Computed values

formula  space group  case  method  remark  result  experiment
triclinic C$_{4}$H$_{20}$Cl$_{6}$Ir$_{2}$O$_{6}$  P$\bar{1}$  +3% uniaxial strain along [100]  optB88-vdW  -  computed smallest direct gap 2.152 eV  -
Sr2IrRhZn4  Amm2  +1.12% shear strain between [001] and [100]  HISS  -  density of states within about 0.2 eV of the Fermi level 0.416 states/eV per atom; energy relative to the unstrained cell 0.120 meV/atom; shear stress 0.157 GPa  -
rhombohedral LaInS$_{2}$  R$\bar{3}$m  -3% biaxial strain in the (0001) plane  DFT (PBEsol)  doubtful  electron effective mass 1.01 electron masses  -
monoclinic BaAg$_{2}$IrF$_{8}$  P2/m  +4.5% biaxial strain in the (100) plane  DFT (r2SCAN)  -  largest spin moment on one atom 0.730 μB; mean in-plane stress, positive in tension 3.201 GPa  -
monoclinic Ag$_{4}$Fe$_{2}$Sn$_{2}$Se$_{7}$S  Pm  -  OFR2  -  largest spin moment on one atom 3.236 μB  -
triclinic C$_{12}$H$_{12}$Br$_{4}$CuN$_{2}$  P$\bar{1}$  +1.6% biaxial strain in the (100) plane, other dimensions held  HSE06+D3(BJ)  doubtful: a missing or small moment may come from starting with too little spin, or none  computed band gap 0.00 eV  -
hexagonal TiPtGa  P6$_{3}$/mmc  -  DFT (PBEsol)  -  volume 14.9 Å³ per atom  -
orthorhombic BeCu$_{2}$SiSe$_{4}$  Pmm2  -  BEEF-vdW  -  volume 20.8 Å³ per atom  -
V3W5  Im-3m  +1.2% uniaxial strain along [111]  DFT (PBEsol)  -  volume 14.7 Å³ per atom  -
monoclinic CuBSSe  Cc  at 8 GPa  CHGNet 0.3.0 (machine-learned potential)  -  volume 14.4 Å³ per atom  -
hexagonal WTeO$_{6}$  P6/mmm  -  WC  -  computed band gap 0.23 eV  -
La2FeNiO6  R-3  -  DFT (PBEsol)  doubtful: the cells may be in different spin or electronic states, so their differences needn't come from the stated change  largest spin moment on one atom 2.155 μB  -
orthorhombic Mo$_{3}$VS$_{8}$  Pmm2  -  r2SCAN+rVV10  -  density of states within about 0.4 eV of the Fermi level 0.276 states/eV per atom  -
Ag2InGaSe4  I-4  -  GW (G0W0@r2SCAN)  -  computed smallest direct gap 2.614 eV  AgGa0.5In0.5Se2 (alloy, I-42d): band gap = 1.4 eV (optical transmission edge)
rhombohedral MoAu$_{3}$  R$\bar{3}$m  -  hybrid DFT (HSE06)  -  bulk modulus 179 GPa  -
Mg2NiAu3Zn10  Cm  -  DFT (r2SCAN)  -  mean distance from the Ni site to its 11 nearest neighbours 2.648 Å  -
scheelite-type lutetium orthovanadate  -  +1.6% uniaxial strain along [100]  DFT (r2SCAN)  -  computed smallest direct gap 2.851 eV  LuVO4 (I41/amd): optical gap = 3.76 eV (at an unstated temperature, by optical absorption, on a single crystal)
hexagonal WTe$_{2}$ (tungsten ditelluride)  P$\bar{6}$m2  -  TASK  -  computed band gap 1.16 eV  WTe2 (1T' monolayer, Pmn21): band gap = 0.06 eV (monolayer, film, doped, ARPES)
rhombohedral Mn$_{2}$Se$_{3}$  R$\bar{3}$c  -  hybrid DFT (HSE06)  -  magnetic moment 0.00 μB per atom  -
AuCo2Sn2  Pmma  -  DFT-LDA  doubtful: it includes the strain energy of another functional's geometry  formation energy -0.08 eV per atom  -
tetragonal BaNaSeF  P4/nmm  -  DFT (PBEsol)  -  volume 23.6 Å³ per atom  -
rhombohedral Al$_{6}$N$_{5}$P  R3  -  DFT (PBEsol)  -  volume 11.8 Å³ per atom  -
CaC2-type barium peroxide  -  -  DFT (PBEsol)  -  elastic constant C33 146.9 GPa; elastic constant C44 28.98 GPa; Poisson's ratio (Hill average) 0.288; longitudinal speed of sound in a polycrystal 4.782 km/s; transverse speed of sound in a polycrystal 2.610 km/s; elastic Debye temperature 341.9 K  -
orthorhombic Pt$_{3}$Cu$_{3}$Ga$_{2}$  Pmmm  -  BEEF-vdW  -  density of states within about 0.2 eV of the Fermi level 0.271 states/eV per atom  -